First-principles data

Q: What does PBEsol give for In5Tl3S4 in P3m1, trigonal?
A: The volume is 26 Å³ per atom.

Q: What does HSE06 give for MgO2 in Immm?
A: The theoretical band gap is 4.0 eV.
Experiment gives MgO2 (Pa-3) an optical gap of 4.41 eV (nanostructure, UV-Vis absorption).